Calculated properties

SnZnTe2 [R-3m] / SevenNet-l3i5 (machine-learned potential) / cell volume per atom 28.2 Å³ per atom
gamma-CuBr [F-43m] / PBE+D3(BJ) / cell volume per atom 22.8 Å³ per atom; vs experiment: volume 23.03 Å³/atom (diffraction)
ordered Sc0.5Al0.5N [P3m1], +3.6% [11-20] uniaxial strain / vdW-DF2 / cell volume per atom 13.4 Å³ per atom
D023 HfAl3 [I4/mmm] / DFT-r2SCAN / cell volume per atom 16.8 Å³ per atom
TlInSSe [P4/mmm], at p = 2 GPa / PET-OMAD-S (machine-learned potential) / cell volume per atom 23.3 Å³ per atom
rock salt PbTe [Fm-3m] / DFT-PBE / cell volume per atom 35.5 Å³ per atom; vs experiment: volume 33.90 Å³/atom (diffraction)
In3MnNi2O9 [Cmcm] / PBE+U / cell volume per atom 12.0 Å³ per atom
SrY2CoO5 [Immm] / DFT-PBEsol / cell volume per atom 12.8 Å³ per atom
NiAs-type AlAs / PBE+D3(BJ) / cell volume per atom 17.9 Å³ per atom; vs experiment: AlAs (F-43m): volume 22.67 Å³/atom (diffraction)
CsPbICl2 [P4/mmm] / DFT-PBEsol / cell volume per atom 40.2 Å³ per atom
PbAl2ZrO6 [I-42m] / DFT-PBEsol / cell volume per atom 10.3 Å³ per atom
β-BiI / r²SCAN+D3(BJ) / cell volume per atom 40.9 Å³ per atom; vs experiment: volume 39.78 Å³/atom (diffraction)
CaSc2ZrO6 [I-42m] / DFT-PBEsol / cell volume per atom 12.0 Å³ per atom
B20 FeSi / CHGNet 0.3.0 (machine-learned potential) / cell volume per atom 10.9 Å³ per atom
BaPbZr2O6 [P4/mmm], -1.5% uniaxial strain along [110] / revPBE / cell volume per atom 15.1 Å³ per atom
cubic GaN / MACE-MPA-0 (machine-learned potential) / cell volume per atom 11.7 Å³ per atom; vs experiment: GaN (P63mc): volume 11.52 Å³/atom (diffraction)
AlSi2Se6 [C222] / DFT-PBEsol / cell volume per atom 32.3 Å³ per atom
MnRh2Lu [Fm-3m] / DFT-PBEsol / cell volume per atom 15.7 Å³ per atom
PdCl2 [Pnnm] / SevenNet-0 (machine-learned potential) (remark: doubtful: it relaxed to a cell whose proportions differ from the given one's by over 8%) / cell volume per atom 34.0 Å³ per atom; vs experiment: volume 23.33 Å³/atom (diffraction)
CuAu-ordered Ga2AsP [P-4m2], -1.5% biaxial strain in the (001) plane / PW91 / cell volume per atom 21.8 Å³ per atom
PbTiO3 [Imma] / DFT-PBEsol / cell volume per atom 12.1 Å³ per atom; vs experiment: PbTiO3 (P4mm): volume 12.63 Å³/atom (diffraction)
CaHgBi [F-43m] / PBE+D3 / cell volume per atom 31.0 Å³ per atom
Ti3Nb3Al2C4 [P-3m1], +1% (0001) biaxial strain / PET-OMAD-S (machine-learned potential) / cell volume per atom 13.0 Å³ per atom
Hf2TiVN4 [P4mm], -3.6% [100] uniaxial strain / DFT-PBEsol / cell volume per atom 10.1 Å³ per atom
Ta3W2Al5 [P4/mmm] / WC / cell volume per atom 16.0 Å³ per atom
cubic BaTiO3 [Pm-3m], +0.8% (001) biaxial strain / rigid-ion Morse (force field) / cell volume per atom 12.9 Å³ per atom; vs experiment: unstrained BaTiO3 (Pm-3m): volume 12.87 Å³/atom (diffraction)
ordered Sn0.4Ge0.6S0.4Te0.6 [Cm], -2.4% [010] uniaxial strain / DFT-r2SCAN / cell volume per atom 27.1 Å³ per atom
ordered ZrBr1.5Cl2.5 [P1], -1% (001) biaxial strain / PBE+D3(BJ) / cell volume per atom 29.2 Å³ per atom
TaSi [Fm-3m] / MS2 / cell volume per atom 16.7 Å³ per atom
La8O8STe3 [P4/mmm] / MACE-MPA-0 (machine-learned potential) / cell volume per atom 21.6 Å³ per atom
Pb3S2Se [P-3m1] / DFT-PBE / cell volume per atom 27.9 Å³ per atom
Al [Fm-3m] / PET-MAD-S 1.6 (machine-learned potential) / cell volume per atom 15.9 Å³ per atom; vs experiment: volume 16.41 Å³/atom (diffraction)